Task: estimate the GGA-PBEsol result for orthorhombic B2S2Ti4V (Cmce, orthorhombic).
Answer: volume 12.2 Å³/atom

Task: estimate the r²SCAN result for ScPd2Si (Cmcm).
Answer: volume 15.9 Å³/atom

Q: What does r2SCAN+rVV10 give for tetragonal AgAuGa2Te4 (I-4, tetragonal)?
A: The volume is 29.8 Å³/atom.

Q: What does r²SCAN give for tetragonal Au4Pt2Zn (I4/mmm, tetragonal)?
A: The volume is 16.2 Å³/atom.

Q: What does GGA-PBEsol give for orthorhombic C2Ca2Re (Pnma, orthorhombic)?
A: The volume is 17.4 Å³/atom.

Q: What does r2SCAN+U give for rhombohedral Ag4Mn3O8 (R32, rhombohedral)?
A: The volume is 11.8 Å³/atom.

Task: estimate the r²SCAN result for cubic Al2O12Si3Sr3 (Ia-3d, cubic).
Answer: volume 11.2 Å³/atom
In the lab, it shows a volume of 10.96 Å³/atom (diffraction).

Task: estimate the HSE result for hexagonal LaNb3O6 (P6_3/mcm, hexagonal).
Answer: volume 13.4 Å³/atom

Task: estimate the r²SCAN result for TiP-type AsHf (P6_3/mmc, hexagonal).
Answer: volume 19.7 Å³/atom

Q: What does r2SCAN+rVV10 give for orthorhombic CuSbSe (Pbcn, orthorhombic)?
A: The volume is 24.4 Å³/atom.

Q: What does r2SCAN+rVV10 give for orthorhombic HLi2 (Pbcn, orthorhombic)?
A: The volume is 11.7 Å³/atom.

Task: estimate the GGA-PBEsol result for tetragonal CuLi4Si2Zn (P-4m2, tetragonal).
Answer: volume 12.6 Å³/atom

Task: estimate the HSE result for chalcopyrite GeSb2Zn (I-42d, tetragonal).
Answer: volume 28.6 Å³/atom

Q: What does r²SCAN give for trigonal AlGa2N3 (P3m1, trigonal)?
A: The volume is 11.1 Å³/atom.

Q: What does r2SCAN+rVV10 give for hexagonal Bi2Na (P6/mmm, hexagonal)?
A: The volume is 30.6 Å³/atom.

Q: What does optB86b-vdW give for trigonal Pt2Rh (P-3m1, trigonal)?
A: The volume is 14.9 Å³/atom.

Task: estimate the r²SCAN result for tetragonal CaCsPRb3 (P4/nmm, tetragonal).
Answer: volume 62.5 Å³/atom

Task: estimate the r2SCAN+U result for monoclinic BFO (Cm, monoclinic).
Answer: volume 13.6 Å³/atom
Experiment gives BiFeO3 (R3c) a volume of 12.47 Å³/atom (295 K, diffraction).

Task: estimate the HSE result for monoclinic AsBa2O6Sb (Cc, monoclinic).
Answer: volume 20.0 Å³/atom

Q: What does r²SCAN give for rhombohedral ordered MnFe2Ge0.25Si0.75 (R-3m, rhombohedral)?
A: The volume is 11.0 Å³/atom.

Task: estimate the r²SCAN result for tetragonal HgO12Pb3Ti4 (I4mm, tetragonal).
Answer: volume 12.9 Å³/atom

Q: What does r²SCAN give for tetragonal Au4CaZn2 (I4/mmm, tetragonal)?
A: The volume is 18.2 Å³/atom.

Task: estimate the r²SCAN result for monoclinic CrMnSi4 (P2, monoclinic).
Answer: volume 11.6 Å³/atom

Q: What does r2SCAN+rVV10 give for rhombohedral Ge7MgSn6Te14 (R3, rhombohedral)?
A: The volume is 29.0 Å³/atom.